Cs$_2$Sn(OH)$_6$ (R-3)
functional: r²SCAN+rVV10
atomic volume: 12.5 A^3/atom

KNbOBr$_4$ (C2), spin-restricted
functional: r²SCAN+rVV10
atomic volume: 27.1 A^3/atom

TaRh (P4/mmm)
functional: DFT (PBEsol)
atomic volume: 15.4 A^3/atom

TlBa$_2$YCu$_2$O$_7$ (P4/mmm)
functional: r²SCAN+rVV10
atomic volume: 14.1 A^3/atom

Be$_4$P$_2$Se (I-4m2)
functional: r²SCANh
atomic volume: 14.2 A^3/atom

LaGeBi (Cmcm)
functional: DFT (PBE)
atomic volume: 28.9 A^3/atom

SrHgSn (P63mc)
functional: r²SCAN+rVV10
atomic volume: 28.5 A^3/atom

K$_2$AgBi (Cmcm)
functional: DFT (PBEsol)
atomic volume: 34.6 A^3/atom
observed: K2AgBi (C2221): volume 35.01 Å³/atom (diffraction)

SiI2 (P-3m1)
functional: r²SCAN+D4
atomic volume: 34.7 A^3/atom

ThAu2Ge2 (I4/mmm)
functional: r2SCAN meta-GGA
atomic volume: 20.4 A^3/atom

Na$_5$Ca$_2$Al(PO$_4$)$_4$ (Cc)
functional: r2SCAN meta-GGA
atomic volume: 12.5 A^3/atom
observed: volume 12.64 Å³/atom (diffraction)

AgSnBSe$_4$ (Pc)
functional: r²SCAN+rVV10
atomic volume: 24.2 A^3/atom

KAg6BiO8 (Pm-3)
functional: r2SCAN meta-GGA
atomic volume: 13.9 A^3/atom

Na$_3$SrAu (Pmmn)
functional: r²SCAN+rVV10
atomic volume: 34.3 A^3/atom

NaV$_2$ReO$_9$ (P4/n)
functional: r2SCAN meta-GGA
atomic volume: 15.4 A^3/atom

Ti$_4$ReGa$_3$ (I4/mcm)
functional: DFT (PBE)
atomic volume: 15.9 A^3/atom

Na$_2$HgSe$_2$ (Ibam)
functional: r²SCAN+rVV10
atomic volume: 25.7 A^3/atom

spinel MgSc$_2$S$_4$
functional: r2SCAN meta-GGA
atomic volume: 21.6 A^3/atom
observed: volume 21.43 Å³/atom (diffraction)

LiBa$_4$B$_3$N$_6$ (R3m)
functional: r2SCAN meta-GGA
atomic volume: 17.6 A^3/atom

NaCu$_2$P (P4/nmm)
functional: r2SCAN meta-GGA
atomic volume: 18.1 A^3/atom

Sc$_3$SbO$_6$ (P-3)
functional: r²SCAN+D4
atomic volume: 13.9 A^3/atom

TaWSi$_4$ (Cmmm)
functional: rev-vdW-DF2
atomic volume: 14.1 A^3/atom

Nb$_3$Bi$_2$ (I4/mmm)
functional: r2SCAN meta-GGA
atomic volume: 24.1 A^3/atom

TiMo$_2$ (P-3m1)
functional: r2SCAN meta-GGA
atomic volume: 15.7 A^3/atom

Ca(OH)Br (C2/m)
functional: r²SCAN+rVV10
atomic volume: 17.7 A^3/atom

Rh2BeP2 (P42/nmc)
functional: r2SCAN meta-GGA
atomic volume: 14.9 A^3/atom

TbTaRu$_2$ (Fm-3m)
functional: r2SCAN meta-GGA
atomic volume: 17.3 A^3/atom

RbB$_2$F$_7$ (Imm2)
functional: r²SCAN+rVV10
atomic volume: 16.1 A^3/atom

CsCo$_4$P$_3$ (P4/mmm)
functional: DFT (PBEsol)
atomic volume: 15.9 A^3/atom

RbPbF3 (R3c)
functional: r²SCAN+rVV10
atomic volume: 19.9 A^3/atom

NaCaIn$_2$Se$_4$ (I-4m2)
functional: r²SCAN+rVV10
atomic volume: 24.2 A^3/atom

K$_2$CaBeF$_6$ (Fm-3m)
functional: r2SCAN meta-GGA
atomic volume: 12.8 A^3/atom